First-principles data

| formula | space group | experimental value | functional | result |
|---|---|---|---|---|
| hexagonal Lu5Si3 | P63/mcm | - | r2SCAN | cohesive energy 5.22 eV per atom |
| full-Heusler Ni2HfSn | Fm-3m | - | r²SCAN, corrected for spin-orbit coupling | energy of formation -0.5 eV per atom |
| diaspore (AlO(OH)) | Pnma | shear modulus 117.2 GPa (by Brillouin spectroscopy, on a single crystal) | vdW-DF2 | isotropic shear modulus 99.3 GPa; isotropic Young's modulus 237 GPa; isotropic Poisson's ratio 0.196; elastic constant C11 269 GPa; elastic constant C12 89.8 GPa; elastic constant C13 57.0 GPa |
| 1T-TiSe2 | - | a = 3.54 Å | r²SCAN-L | lattice constant a 3.561 Å; lattice constant c 6.302 Å |
| cubic In2O3 | - | In2O3 (phase not stated): Young's modulus 160.03 GPa (film, 298 K, crystallised by plasma bombardment at -800 V bias, on glass, 30 nm indentation depth, nanoindentation) | optB88-vdW | isotropic shear modulus 57.5 GPa; isotropic Young's modulus 153 GPa; isotropic Poisson's ratio 0.330; elastic constant C11 226 GPa; elastic constant C12 112 GPa; elastic constant C13 112 GPa |
| skutterudite CeFe4P12 | - | - | PBE | volume 14 Å³ per atom |
| monoclinic K3Ta2AsS11 | Cc | optical gap 2.21 eV (powder, electronic absorption spectroscopy) | HSE06 | computed band gap 2.8 eV |
| Zr2InC MAX phase | P63/mmc | - | RPBE | elastic constant C33 204 GPa; elastic constant C44 69.3 GPa; elastic constant C66 91.1 GPa |